DFT results

| compound | space group | case | lab value | method | remark | calculated Eg [eV] |
|---|---|---|---|---|---|---|
| La2WMoC3 (010) | Cm | 6.8 Å film | - | HSE06 | - | 0.00 |
| Ag2Zn2InGa | Pm | - | - | HSE03 | - | 0.00 |
| Sc3HfO | Cm | - | - | HSE06 | - | 0.00 |
| ZrTi4Fe5 (110) | P4/mmm | 8.4 Å film | - | HSEsol | - | 0.00 |
| Sc4Zn3Si | R-3m | - | - | GAM | - | 0.00 |
| MgZnAl4O8 | Amm2 | - | - | HSE06 | - | 5.99 |
| BaSr | - | slab cut parallel to the (001) plane, about 10 Å thick, with Eu for the outermost Sr | - | PBEsol+SOC | - | 0.00 |
| Ga4Se3S | C2/m | 2D sheet, 2 layers | - | HISS+SOC | - | 2.78 |
| RhSbSe4 | C2/m | 2D sheet, 1 layer | - | HSE06+D3 | - | 1.33 |
| SrPdSb (11-20) | P6_3/mmc | 6.7 Å film | - | r2SCAN | - | 0.00 |
| Nb2Cu3Al (10-10) | P6_3/mmc | 4.3 Å film | - | HSE12s | - | 0.00 |
| K4AgCl5 (110) | I4 | 13.5 Å film | - | r2SCAN+D3(BJ) | - | 3.56 |
| Lu2CAt2 | P-3m1 | 2D sheet, 2 layers | - | r2SCAN+SOC | - | 0.00 |
| Ta2Nb | P-3m1 | - | - | PBEsol | - | 0.00 |
| SrZrSb2O8 | Cmmm | - | - | HSE06 | - | 3.16 |
| Nb2O5 | Pmmn | - | Nb2O5 (phase not stated): band gap 3.4 eV (n-type) | r2SCAN+rVV10 | - | 2.70 |
| BaPtGaPbGe | Aem2 | - | - | HSE12s | - | 0.00 |
| SnTeS4 | Pmn2_1 | - | - | HISS | - | 1.44 |
| MnCoO4 (110) | Imma | 8.0 Å film | - | HISS | - | 2.34 |
| Y4Ir2Pd | R-3m | - | - | vdW-DF-C09 | - | 0.00 |
| YTi2Co2 (100) | I4/mmm | 12.3 Å film | - | PBEsol | - | 0.00 |
| FrRbMnF6 (110) | F-43m | 12.5 Å film | - | PBEsol | - | 2.29 |
| KYTe4 | P4/nbm | - | - | WC | doubtful: the gap is so narrow that the bands may be crossed or inverted | 0.05 |
| VTi3C3N | R3m | - | - | PBEsol | - | 0.00 |
| AgHgSCl | Pmma | - | - | evGW@r2SCAN | doubtful: the step to a band edge, which was taken from another method's bands, may not hold here | 3.02 |
| Co3Pt4Cu | P4/mmm | - | - | HISS | - | 0.00 |
| SrAgBi (001) | P4/nmm | 15.0 Å film | - | PBEsol | - | 0.00 |
| Y2IrNi | Fm-3m | - | - | BLYP | - | 0.00 |
| SiSn (001) | P4_322 | 5.9 Å film, hydrogen-capped | - | GW (G₀W₀@r2SCAN) | - | 3.17 |
| BaAuIn2Ge | I4mm | - | - | optB88-vdW | - | 0.00 |
| LaHCl2 | R3m | sheet, 1 layer | - | HISS+SOC | - | 6.46 |
| alpha-UO3 | P-3m1 | (10-10) surface, 13.0 Å film | UO3 (P-3m1): band gap 2.26 eV (film, UV-vis spectroscopy) | r2SCAN | - | 1.97 |